Simulation summary

Formula	Space group	System	Functional	Remark	Result	lab value
HfTiTe4	P-3m1	-	PBE+D3(BJ)	-	elastic constant C33 59.57 GPa; elastic constant C44 24.59 GPa; ν (Hill average) 0.208	-
trigonal Se	P3_221	-	DFT (LDA)	-	average volume per atom 22.9 Å^3/atom	volume 26.10 Å³/atom (diffraction)
MgZnS2	Cm	-	mBJ	-	electron effective mass 0.31 m_e	-
tungstenite (WS2)	P6_3/mmc	-	SevenNet-l3i5+D3(BJ) (machine-learned potential)	-	lowest optical-branch frequency at the BZ center (negative for an imaginary mode) 20.18 cm^-1	-
Ga3AsP2O12	C2	-0.8% biaxial strain in the (001) plane	CHGNet 0.3.0 (machine-learned potential)	-	total energy per atom referenced to zero strain 0.194 meV/atom; ⟨σ∥⟩ (tension positive) -0.254 GPa	-
RuNi3Ge3Si	Pm	-	SevenNet-0 (machine-learned potential)	doubtful: it relaxed to a cell whose proportions differ from the given one's by over 8%	B0 147 GPa	-
B3N2P	P-6m2	-	vdW-DF	-	electronic DOS in a window of about ±0.4 eV centered on the Fermi energy 0.192 states/eV per atom	-
In3P2As	P3m1	-	PBE+D3	doubtful: the gap is so narrow that the bands may be crossed or inverted	calculated minimum direct band gap 0.090 eV	-
TiSi3O8	Cmmm	-1.6% biaxial strain in the (100) plane	DFT (LDA)	-	harmonic mean of the directional hole effective masses 1.513 m_e	-
MoFeP	Pnma	+1.5% uniaxial strain along [001]	DFT-PBEsol	-	electronic DOS in a window of about ±0.4 eV centered on the Fermi energy 0.821 states/eV per atom; total energy per atom referenced to zero strain 3.244 meV/atom; uniaxial stress (tension positive) 5.943 GPa	-
SiGe	R-3m	-1% biaxial strain in the (0001) plane	DFT-PBEsol	-	lowest optical-branch frequency at the BZ center (negative for an imaginary mode) 72.67 cm^-1	-
Pb2BiNbO6	Amm2	-3% biaxial strain in the (010) plane	DFT (r2SCAN)	-	harmonic mean of the directional hole effective masses 0.702 m_e; total energy per atom referenced to zero strain 9.180 meV/atom; ⟨σ∥⟩ (tension positive) -3.011 GPa	-